Calculated properties

We ran r²SCAN+rVV10 on RbIO₃ (#160) and found that its density is 4.80 g/cc, its E_hull (compound itself excluded from the hull) is -122 meV atom⁻¹ and its cohesive energy per atom is 3.23 eV per atom. Measurements on RbIO3 (R3m) find a density of 4.56 g/cm³.

We ran the Bethe-Salpeter equation (on r²SCAN's bands) on huanzalaite (MgWO₄) and found that its BSE-calculated electron–hole binding energy of the lowest-lying spin-singlet exciton is 1.190 eV, its energy of the first bright exciton relative to the lowest singlet exciton is 136 meV, its splitting between the lowest singlet and the first non-dark singlet is 136 meV, its first bright exciton's total oscillator strength is 1.34 per nm³, its lowest bright exciton oscillator strength for optimally polarised light is 4.0 per nm³ and its exciton singlet–triplet splitting is 281.6 meV.

We ran r²SCAN+rVV10 on PtBr₂ (#148) and found that its density is 6.49 g/cc and its cohesive energy per atom is 3.23 eV per atom. Measurements on PtBr2 (phase not stated) find a density of 6.65 g/cm³ (298 K) and a cohesive energy of 2.96 eV per atom (heats of formation).

When hexagonal LaCl₃ (#176) is calculated with hybrid DFT (HSE06), the average volume per atom is 27.0 Å^3/atom.

When NaCaSb (#189) is calculated with r²SCAN+rVV10, the static ε_r is 16.9.

We ran DFT (r2SCAN) on Sr₂Mg₁₇ (#166) and found that its width of the hyperbolic energy window is 0.00 eV, its C*_ab is 1, its perceptual lightness L* is 93, its a* (CIE 1976 L*a*b*) is -1, its b* (yellowness/blueness) is -1 and its minimum plasma frequency over polarization directions is 3.89 eV.

When SbBO₃ (#4) is calculated with derived from perturbation theory for the dielectric response (r²SCAN), the birefringence in the layer plane is 0.269.

When Ca4YO(BO3)3 (Cm) is calculated with GW (G₀W₀@r²SCAN), the calculated band gap is 7.37 eV.

We ran PBEsol, harmonic on double perovskite Ba₂YNbO₆ and found that its lowest zone-centre optic phonon wavenumber calculated with PBEsol (negative when imaginary) is -102 1/cm, its PBEsol wavenumber of the highest mode at q = 0 with no LO-TO correction is 805 1/cm, its lowest phonon frequency at cell-doubling q-points (PBEsol, negative if imaginary) is -67 1/cm, its most negative imaginary-mode wavenumber calculated with the PBEsol functional (0 if none) is -102 1/cm and its upper edge of the PBEsol phonon spectrum is 805 1/cm. As measured, it has a highest zone-centre phonon of 806 cm⁻¹ (powder, Raman).

When CaHf₇As₈ (#225) is calculated with DFT (r2SCAN), the average volume per atom is 20.2 Å^3/atom.

We ran DFT (r2SCAN) on Na2PtH6 (Fm-3m) and found that its formation enthalpy is -0.44 eV per atom.

We ran r²SCAN+rVV10 on Li₃Zn₂Co₃O₈ (#166) and found that its average volume per atom is 8.5 Å^3/atom.

We ran r²SCAN+rVV10 on Ca2CdP2 (Cmc21) and found that its hydrostatic charge constant (d_h) is 6.9 pC/N, its minimum principal strain per unit electric field along the polar axis is -12.3 pC/N, its maximum shear piezoelectric coefficient is 25.6 pC/N and its highest piezoelectric coupling k² for thickness-shear vibration is 9.3 %.

We ran DFT (PBE) on BaAl₂TiSe₆ (#1) and found that its formation enthalpy is -1.15 eV per atom.

We ran DFT (r2SCAN) on CaPd₂P₂ (#139) and found that its density is 6.28 g/cc, its E_hull (compound itself excluded from the hull) is -3 meV atom⁻¹, its cohesive energy per atom is 4.34 eV per atom and its Fermi-level density of states is 0.35 per eV per atom.

We ran r²SCAN+D4 on (NO2)BrF6 (P1) and found that its density is 2.84 g/cc and its E_hull (compound itself excluded from the hull) is -3 meV atom⁻¹.

We ran r²SCAN+rVV10 on RaGe₂Br₆ (#146) and found that its formation enthalpy is -1.14 eV per atom.

We ran DFT (r2SCAN) on Ti5Ge3 (P63/mcm) and found that its net spin moment is 0.00 μ_B/atom.

When BeSnF4 (C2) is calculated with a learned potential, harmonic, on a structure that the potential relaxed and DFT didn't, the lowest zone-center optical phonon frequency (MLIP, imaginary shown as negative) is 68 1/cm, the maximum phonon frequency at Γ from a machine-learned interatomic potential (no NAC) is 849 1/cm, the minimum phonon frequency over cell-doubling q-points with a machine-learned interatomic potential (negative values denote imaginary frequencies) is -29 1/cm, the largest imaginary phonon frequency from a machine-learning potential (given as negative, 0 if none) is -29 1/cm and the MLIP maximum phonon frequency is 944 1/cm.

When Na₂Ba₂Po₂O (#139) is calculated with r²SCAN+rVV10, the average volume per atom is 31.1 Å^3/atom.

When RbAg3TeSe (C2/m) is calculated with r²SCAN+rVV10, the highest hole effective mass in any crystal direction is 8.08 m₀, the energy separation between the highest and second-highest valence bands at the VBM k-point is 0.32 eV, the minimum interband spacing to the next-higher band over near-edge electron states is 1.03 eV, the minimum VB1–VB2 splitting over states near the VBM is 0.10 eV, the heavier-carrier mean m* is 0.66 m₀ and the contrast between electron and hole directions is 11.9.

When TlZnMoO₄(OH) (#19) is calculated with DFT (r2SCAN), the net spin moment is 0.00 μ_B/atom.

When Th(CN₂)₂ (#139) is calculated with DFT (r2SCAN), the average volume per atom is 13.4 Å^3/atom.

When TlCuTe (Pnma) is calculated with DFT (r2SCAN), the average volume per atom is 27.6 Å^3/atom.